DFT (LDA) run on cubic AuGeSb (F-43m) finished: cell volume per atom = 22 Å³ per atom
DFT-PBEsol run on Ag2MgSiS4 (Pmn21) finished: cell volume per atom = 21 Å³ per atom
PBEsol+SOC run on trigonal UBi2O6 (P-3m1), biaxial ε∥ = +1%, (0001) plane finished: cell volume per atom = 14 Å³ per atom
r2SCAN+D3(BJ) run on trigonal NbMo3Se7Te (P3m1), biaxial ε∥ = -2%, (0001) plane finished: cell volume per atom = 21 Å³ per atom
DFT-r2SCAN run on orthorhombic Pt3GeS4 (Pmm2) finished: cell volume per atom = 19 Å³ per atom
DFT-PBEsol run on NbIr2Co (P4/mmm) finished: cell volume per atom = 14 Å³ per atom
rVV10 run on triclinic C4H5N3O2 (P1), +1% axial strain in the [010] direction finished: cell volume per atom = 9 Å³ per atom [experimental value: unstrained C4H5N3O2 (P1): volume 9.69 Å³/atom (105 K, diffraction)]
TM run on CsCl-type RuGa, biaxial ε∥ = +0.75%, (001) plane finished: cell volume per atom = 14 Å³ per atom [experimental value: unstrained RuGa (Pm-3m): volume 13.64 Å³/atom (diffraction)]